[rVV10] triclinic C16H8N2 (space group P-1, #2): V/N = 10.1 Å^3/atom; vs measured: volume = 10.38 Å³/atom (103 K, diffraction)